{"formula": "Rb2PtC2", "sg": "P-3m1", "xc": "HSE06@PBE", "computed band-gap energy [eV]": 1.9}
{"formula": "AlGaO3", "sg": "R3c", "observed": "AlGaO3 (alloy, R-3c): band gap 6.45 eV (film, XPS energy-loss onset)", "xc": "HSE06@PBE", "computed band-gap energy [eV]": 5.3}
{"formula": "MnZn4Se5", "sg": "R3m", "xc": "DFT-PBE", "computed band-gap energy [eV]": 0.2}
{"formula": "Sr2InPO6", "sg": "P4/mmm", "xc": "hybrid DFT (HSE06)", "computed band-gap energy [eV]": 1.6}
{"formula": "InGaPAs", "sg": "Pm", "case": "+3% biaxial strain in the (100) plane, other dimensions held", "xc": "DFT (r2SCAN)", "computed band-gap energy [eV]": 0.3}
{"formula": "BaPbZr2O6", "sg": "P4/mmm", "xc": "r²SCAN0", "computed band-gap energy [eV]": 5.7}
{"formula": "ZnSiAs2", "sg": "P4/mmm", "observed": "ZnSiAs2 (I-42d): band gap 1.7 eV", "xc": "DFT-PBEsol", "computed band-gap energy [eV]": 0.0}
{"formula": "In2GaAlO6", "sg": "P-6m2", "case": "-0.8% strain applied along the [0001] axis", "xc": "SCAN", "computed band-gap energy [eV]": 2.1}